When the (010) surface plane of orthorhombic titanium digermanide (TiGe₂) [Immm] (7.0 Å slab) is calculated with optB86b-vdW, the electronic DOS in a window of about ±0.2 eV centered on the Fermi energy is 0.646 states/eV per atom.
When a neutral Sb monovacancy (site 1 of 4) in monoclinic ordered In₂.₅Al₀.₅NSb₂ [Pm] (24-site supercell) is calculated with DFT-r2SCAN, the mean radial displacement of the defect's first coordination shell (positive outward) is -0.247 Å and the max. displacement of host atoms is 0.698 Å.
We ran DFT-r2SCAN on hexagonal niobium disilicide and found that its heat of formation is -0.53 eV per atom. In experiments on it, the formation enthalpy is -161 kJ/mol (give or take 0.017, at 298 K).
We ran DFT-PBEsol on a neutral Hf monovacancy (10-fold site) in rhombohedral Hf₂CoAuSn₂ [R3m] (24-site supercell) (remark: doubtful: the moment doesn't fit the electron count, so bands are partly filled on this k-mesh) and found that its net μ_spin per cell is 1.257 μ_B and its largest atomic spin magnetic moment is 0.340 μ_B.